Computed values

GGA-PBEsol run on α-titanium in #194, -2.4% biaxial strain in the (0001) plane, other dimensions held finished: density of states within about 0.2 eV of the Fermi level = 1.029 states/eV per atom, Drude plasma energy (mean over directions) = 3.979 eV, Drude plasma energy (in the basal plane) = 3.876 eV, Drude plasma energy (along c) = 4.175 eV, resistivity times mean free path, ρλ (mean over directions) = 11.44 10⁻¹⁶ Ω m², resistivity times mean free path, ρλ (in the basal plane) = 12.91 10⁻¹⁶ Ω m² [observed: unstrained Ti (P63/mmc): plasma energy 2.52 eV (Drude fit by eye to infrared optical constants)]
GGA-PBE run on ordered Zr₀.₂₅Ti₀.₇₅N in #65 finished: density of states within about 0.2 eV of the Fermi level = 0.424 states/eV per atom
GGA-PBEsol run on L1₁-ordered PtCu, +3% uniaxial strain along [0001] (remark: doubtful) finished: density of states within about 0.2 eV of the Fermi level = 0.411 states/eV per atom
LDA run on MoPt in #51, +1.5% biaxial strain in the (010) plane finished: density of states within about 0.2 eV of the Fermi level = 0.692 states/eV per atom, mean Fermi velocity = 4.038 10⁵ m/s, energy relative to the unstrained cell = 12.41 meV/atom, mean in-plane stress, positive in tension = 9.698 GPa
GGA-PBEsol run on strontium diboride in #191 finished: density of states within about 0.2 eV of the Fermi level = 0.493 states/eV per atom, mean Fermi velocity = 4.146 10⁵ m/s, Drude plasma energy (mean over directions) = 4.589 eV, Drude plasma energy (in the basal plane) = 4.941 eV, Drude plasma energy (along c) = 3.788 eV, resistivity times mean free path, ρλ (mean over directions) = 11.60 10⁻¹⁶ Ω m²
GGA-PBE run on Ni₂AgSn in #225 finished: density of states within about 0.2 eV of the Fermi level = 0.549 states/eV per atom, mean Fermi velocity = 6.310 10⁵ m/s
GGA-PBEsol run on Ti2Ag in I4/mmm, +1.5% biaxial strain in the (001) plane finished: density of states within about 0.2 eV of the Fermi level = 0.601 states/eV per atom, mean Fermi velocity = 3.590 10⁵ m/s, Drude plasma energy (mean over directions) = 3.863 eV, Drude plasma energy (in the basal plane) = 3.530 eV, Drude plasma energy (along c) = 4.453 eV, resistivity times mean free path, ρλ (mean over directions) = 14.66 10⁻¹⁶ Ω m²
r²SCAN run on Mo₃Ru₂Al in #123, on the lattice of Ta3Ru2Al finished: density of states within about 0.2 eV of the Fermi level = 1.030 states/eV per atom, Drude plasma energy (mean over directions) = 4.561 eV, Drude plasma energy (in the basal plane) = 5.362 eV, Drude plasma energy (along c) = 2.212 eV, resistivity times mean free path, ρλ (mean over directions) = 9.024 10⁻¹⁶ Ω m², resistivity times mean free path, ρλ (in the basal plane) = 6.497 10⁻¹⁶ Ω m²
LDA (VWN) run on fluorite-type cobalt disilicide in #225, at 10 GPa finished: density of states within about 0.2 eV of the Fermi level = 0.321 states/eV per atom, mean Fermi velocity = 7.819 10⁵ m/s
LDA run on ordered Ta₀.₅Nb₀.₅N in #123 finished: density of states within about 0.2 eV of the Fermi level = 0.466 states/eV per atom
r²SCAN run on hexagonal argentous oxide finished: density of states within about 0.2 eV of the Fermi level = 0.587 states/eV per atom, mean Fermi velocity = 3.748 10⁵ m/s, Drude plasma energy (mean over directions) = 4.570 eV, Drude plasma energy (in the basal plane) = 4.540 eV, Drude plasma energy (along c) = 4.631 eV, resistivity times mean free path, ρλ (mean over directions) = 11.31 10⁻¹⁶ Ω m²
PW91 run on D022 titanium trialuminide finished: density of states within about 0.2 eV of the Fermi level = 0.440 states/eV per atom, mean Fermi velocity = 4.566 10⁵ m/s